Simulation summary

Compound; Space group; Theory; Remark; Result; measured
Ni4O9Sb2; #9; r²SCAN+U; -; "largest atomic moment 1.70 μB; magnetisation 0.00 T; lead of parallel spins over the best other order -10 meV per magnetic atom"; -
Rb2CoCrO4; I-4; DFT-r2SCAN; -; "largest atomic moment 2.35 μB; magnetisation 0.09 T; lead of parallel spins over the best other order -110.8 meV per magnetic atom"; -
Cl3Co8O17P4; #1; DFT-HSE06; -; "largest atomic moment 2.84 μB; magnetisation 0.03 T"; -
NaZnFeF6; P-31c; r²SCAN+U; -; "largest atomic moment 4.12 μB; magnetisation 0.00 T; lead of parallel spins over the best other order -3.3 meV per magnetic atom"; -
double perovskite Ba2MoNiO6; -; DFT-PBE; -; "largest atomic moment 1.54 μB; magnetisation 0.00 T; lead of parallel spins over the best other order -55 meV per magnetic atom"; ordered moment = 2.04 μB (for Ni, by neutron diffraction, on a powder)
MnO5Zn4; #156; r²SCAN+U; -; "largest atomic moment 3.96 μB; magnetisation 0.00 T; lead of parallel spins over the best other order -124 meV per magnetic atom"; -
F6KMo; #71; r²SCAN+U; the magnetic order is undecided; "largest atomic moment 0.53 μB; magnetisation 0.06 T; lead of parallel spins over the best other order 0.0 meV per magnetic atom"; -
CrLiMnO4; #74; DFT-r2SCAN; -; "largest atomic moment 2.54 μB; magnetisation 0.00 T; lead of parallel spins over the best other order -23 meV per magnetic atom"; -
CCrO5V; #2; DFT-r2SCAN; -; "largest atomic moment 2.40 μB; magnetisation 0.76 T; lead of parallel spins over the best other order 0.2 meV per magnetic atom"; -
EuGeLi2S4; #121; DFT-r2SCAN; -; "largest atomic moment 6.87 μB; magnetisation 0.00 T; lead of parallel spins over the best other order 0.0 meV per magnetic atom"; -
Ba2Bi2CaMn2O2; #139; DFT-r2SCAN; -; "largest atomic moment 4.28 μB; magnetisation 0.00 T; lead of parallel spins over the best other order -291 meV per magnetic atom"; -
Ni2O4Pd; #65; r²SCAN+U; -; "largest atomic moment 1.68 μB; magnetisation 0.00 T; lead of parallel spins over the best other order -91 meV per magnetic atom"; -